Computed values

| Compound | Space group | Case | Functional | Average volume per atom [Å³/atom] | observed |
|---|---|---|---|---|---|
| ZrTaB5 | C2/m | - | DFT (r2SCAN) | 9 | - |
| bavsiite (VBaSi2O7) | - | - | r²SCAN+U | 13 | - |
| Sn2Ni2Fe | P3m1 | - | DFT (r2SCAN) | 16 | - |
| Nb3TaHf4O18 | P1 | - | r²SCAN+rVV10 | 10 | - |
| K3(BH4)(B12H12) | R3 | - | DFT (r2SCAN) | 10 | - |
| Li2CdGeO4 | Pmn21 | - | DFT (PBE) | 12 | volume = 11.65 Å³/atom (diffraction) |
| K5Na3S4 | P-42m | - | HSEsol | 27 | - |
| Au20Te3S7 | P1 | - | HSEsol | 26 | - |
| tetragonal lithium metaborate | - | - | BEEF-vdW | 7 | LiBO2 (P21/c): volume = 9.26 Å³/atom (diffraction) |
| Cs2TeF6 | Fm-3m | - | DFT (PBE) | 24 | - |
| SnHgCs2 | P3_121 | - | DFT (r2SCAN) | 50 | - |
| NiCo2Si | Fm-3m | - | DFT (r2SCAN) | 11 | - |
| Al2Eu3F12 | P-3 | - | DFT (PBE) | 15 | - |
| MoLaSiH | P4/nmm | - | DFT (r2SCAN) | 18 | - |
| molybdenum tribromide | P6_3/mcm | - | r²SCAN+U | 33 | MoBr3 (Pmmn): volume = 28.53 Å³/atom (diffraction) |
| CeAlSi | I41md | - | DFT (r2SCAN) | 22 | - |
| Mn7B8 | Cm | - | DFT (PBE) | 8 | - |
| Pt2Ni3Th | Cmmm | - | DFT (r2SCAN) | 16 | - |
| Dy2TlSCl5 | C2/c | - | DFT (PBE) | 28 | - |
| manganese chromate | P1 | - | r²SCAN+U | 10 | MnCrO4 (Cmcm): volume = 12.84 Å³/atom (298 K, diffraction) |
| (NH4)2B4O7·H2O | C2 | - | r²SCAN+rVV10 | 9 | - |
| Au15Ba2As2 | C2/m | ISPIN = 1 | DFT (r2SCAN) | 21 | - |
| OsRe2C | P-3m1 | - | DFT (r2SCAN) | 12 | - |
| SnSc2 | Pnma | - | DFT (r2SCAN) | 23 | - |